First-principles data

| compound | symmetry | system | method | remark | ionization potential [eV] | experiment |
|---|---|---|---|---|---|---|
| (11-20) Pb2CGe surface | R3m, #160 | d_slab = 4.0 Å | r²SCAN+SOC | - | 4.5 | - |
| InS (indium monosulfide) | C2/m, #12 | 2D sheet, 3 monolayers | HSE06@PBE | - | 6.2 | - |
| (11-20) Ga2NAs surface | R3m, #160 | d_slab = 7.2 Å | GGA-PBEsol | - | 4.9 | - |
| (11-20) w-boron nitride surface | P63mc, #186 | d_slab = 6.4 Å | GGA-PBE | - | 6.5 | - |
| In2SeS | - | neutral S monovacancy in a sheet, 36 atoms/cell | HSE03 | - | 5.9 | - |
| CdZnS2 | - | (11-20)-cut slab, around 8 Å in thickness, indices relative to the ordered structure's axes, outermost S exchanged for Te | HSE06@PBE | - | 6.5 | - |
| (111) fluorite-type strontium chloride surface | - | d_slab = 16.0 Å | r²SCAN+rVV10+SOC | - | 7.6 | - |
| Na6SbBi | P-6m2 | (11-20) surface, 10.7 Å film | LDA | - | 3.7 | - |
| (11-20) Cd4HgS5 surface | R3m, #160 | d_slab = 4.1 Å | PBEsol+D3(BJ) | - | 5.8 | - |
| (010) In3PSb2 surface | Imm2, #44 | d_slab = 20.1 Å | HSE03 | - | 4.8 | - |
| (11-20) MgBe3O4 surface | P3m1, #156 | d_slab = 5.7 Å | HSE06@PBE | - | 7.6 | - |
| 3R-molybdenum disulfide | - | 2D sheet, 3 monolayers | r²SCAN+rVV10 | doubtful | 5.5 | MoS2 (2H monolayer, P63/mmc): ionisation energy 6.02 eV (monolayer, UPS) |
| SnSSe | C2/m, #12 | 2D sheet, 1 layer thick | rev-vdW-DF2 | - | 6.3 | - |
| Cd2SiO4 | Pbam | (010) surface, 4.9 Å film | PBEsol+D3 | - | 4.8 | - |
| GaN (gallium nitride) | - | (110)-cut slab, thickness ~11 Å, In replacing the outermost Ga atoms | GGA-PBEsol | - | 4.7 | - |
| (0001) hexagonal sodium antimonide surface | P63/mmc, #194 | d_slab = 9.5 Å | LDA | - | 3.0 | Na3Sb (P63/mmc): ionisation energy 3.1 eV (film, photoelectric threshold energy, photoemission threshold) |
| ZrO2 | P42/nmc | (100) surface, 9.0 Å film | GGA-PBE | - | 5.3 | - |
| (010) GeHfO4 surface | P21/m, #11 | d_slab = 5.8 Å | HSE06@PBE | - | 9.0 | - |
| (11-20) Hg4ZnS5 surface | R3m, #160 | d_slab = 8.3 Å | HSE06+D4 | - | 6.3 | - |
| SnGeO4 | Pmn21 | (100) surface, 7.7 Å film | GGA-PBE | - | 6.4 | - |
| HfZrO4 | P21/c | (001) surface, 10.7 Å film | HSE06@PBE | - | 7.7 | - |
| alpha-quartz SiO2 | P3221 | (0001) surface, 5.5 Å film | PW91 | - | 8.3 | SiO2 (amorphous): ionisation energy 9.4 eV |
| orthorhombic ZnGeN2 | Pna21 | (100) surface, 10.9 Å film | GGA-PBE | - | 5.5 | - |
| (11-20) Li2CuAlAs2 surface | R3m, #160 | d_slab = 4.1 Å | GGA-PBEsol | - | 3.9 | - |